CrB-type PtZr by SCAN -> ΔH_f -1.40 eV/atom; vs observed: formation enthalpy = -190 kJ/mol
hcp Er by PBE -> shear modulus (isotropic average) 29.8 GPa, polycrystalline Young's modulus E 73.1 GPa, Poisson's ratio (polycrystalline average) 0.226, elastic constant C11 84.6 GPa, elastic constant C12 25.9 GPa, elastic constant C13 22.5 GPa; vs observed: shear modulus = 29.6 GPa (low reliability), Young's modulus = 69.9 GPa (hcp, 298 K), Poisson's ratio = 0.237 (polycrystal, 295 K), C11 = 83.67 GPa (hcp, 300 K), C12 = 30.5 GPa (hcp, single crystal, 298 K), C13 = 22.7 GPa (hcp, single crystal, 298 K)
Dy3Ga5O12 in Ia-3d by r2SCAN0 (remark: 4f levels left out) -> calculated minimum direct energy gap 6.60 eV
cubic Cu3N, r²SCAN-relaxed geometry by DD-r2SCANH with spin-orbit coupling -> calculated band gap E_g 0.56 eV; vs observed: band gap = 1.75 eV
titanite-type CaSi2O5 by HSE06 -> calculated band gap E_g 6.94 eV
Al5Co2 in P63/mmc by revPBE+D3 -> spin moment of cobalt 0.00 μ_B
TiBa2O4 in P21/c by PBEsol -> average volume per atom 17.3 A^3/atom; vs observed: volume = 17.61 Å³/atom (diffraction)
half-Heusler CoTiSb by BEEF-vdW -> ΔH_f -0.57 eV/atom
W2Na2O7 in Cmce by PBE (remark: of the electrons alone, at long wavelengths) -> refractive index n 1.78, n_max − n_min 0.226
MoAg2O4 in Fd-3m by r2SCAN+D4 -> average volume per atom 14.2 A^3/atom; vs observed: volume = 14.45 Å³/atom (298 K, diffraction)
L12 Rh3Nb by HSEsol -> elastic constant C33 498 GPa, elastic constant C44 218 GPa, elastic constant C66 218 GPa
Ga2SrO4 in P21/c by HSE06+D3 -> static dielectric constant ε_0 9.5; vs observed: static permittivity = 9.2 (ceramic, microwave frequency, sintered at 1275 C)
InSb by PBE0 -> ΔH_f -0.25 eV/atom; vs observed: formation enthalpy = -7.44 kcal/mol (298 K)
rock-salt CaTe in Fm-3m by BEEF-vdW -> bulk modulus B_0 35 GPa; vs observed: bulk modulus = 42 GPa (rock-salt)
lacunar spinel V4GaS8 in F-43m by optB86b-vdW -> spin moment of vanadium 0.43 μ_B; vs observed: V4GaS8 (rhombohedral lacunar spinel, R3m): ordered moment = 0.22 μB (for V, 1.5 K, powder neutron diffraction)
hexagonal ReB2 by BLYP -> ΔH_f -0.35 eV/atom
thenardite (Na2SO4) by PBE -> calculated band gap E_g 4.96 eV
Ba2SmInSe5 in Cmc21 by revTPSS -> average volume per atom 30.3 A^3/atom; vs observed: volume = 29.67 Å³/atom (153 K, diffraction)
FeOCl in Pmmn by B3LYP (remark: it relaxed far from the starting structure) -> ΔH_f -1.48 eV/atom; vs observed: formation enthalpy = -407.1 kJ/mol, or -1.406 eV/atom (298 K)
Pb2NbO8Se2Cl in P21, r²SCAN-relaxed geometry by QSGW with the vertex -> calculated band gap E_g 4.66 eV; vs observed: Pb2NbO8Se2Cl (monoclinic): band gap = 3.67 eV
MnSiO3 clinopyroxene by MS2 -> shear modulus (isotropic average) 45.5 GPa, polycrystalline Young's modulus E 117 GPa, Poisson's ratio (polycrystalline average) 0.289, elastic constant C11 135 GPa, elastic constant C12 62.1 GPa, elastic constant C13 61.9 GPa
ferroelectric LiNbO3 in R3c by BLYP (remark: of the electrons alone, at long wavelengths) -> refractive index n 2.27, n_max − n_min 0.0664; vs observed: refractive index = 2.25, size of the birefringence = 0.09 (single crystal, at 589 nm)
TlSe-type InTlSe2 by r2SCAN -> length of lattice vector a 8.178 Å, unit cell dimension c 6.902 Å; vs observed: a = 8.075 Å
alpha-IrLi2O3 by BLYP, Reuss's bound, as under hydrostatic pressure -> bulk modulus B_0 102 GPa; vs observed: bulk modulus = 106 GPa (single crystal, synchrotron single-crystal XRD to 3.8 GPa)
Pd3P2S8 in P-3m1 by HSE06+D3 -> calculated band gap E_g 2.60 eV; vs observed: optical gap = 2.0 eV (roughly, at 300 K, from a Tauc plot of transmittance, on an exfoliated single crystal)
Sn2SrSe4 in Fdd2, r2SCAN+rVV10 optimized structure by r2SCANh (remark: it relaxed far from the starting structure) -> calculated minimum direct energy gap 2.00 eV
CsIO3 in R3m by r2SCAN+rVV10 -> average volume per atom 19.7 A^3/atom; vs observed: volume = 20.37 Å³/atom (296 K, diffraction)
C15 Fe2Y in Fd-3m by revPBE+D3 -> magnetization M 0.99 μB per atom; vs observed: saturation moment per atom = 1 μB (10 K, saturation magnetisation)
skutterudite CoP3 by OFR2 -> elastic constant C33 340 GPa, elastic constant C44 119 GPa, elastic constant C66 119 GPa
rock-salt SmTe in Fm-3m, 4f electrons in the valence by revPBE -> spin moment of samarium 5.81 μ_B
calcite (CaCO3) by SCAN -> calculated minimum direct energy gap 5.92 eV
chalcopyrite GaAgSe2 in I-42d by PBE0 -> average volume per atom 25.1 A^3/atom; vs observed: volume = 24.26 Å³/atom (diffraction)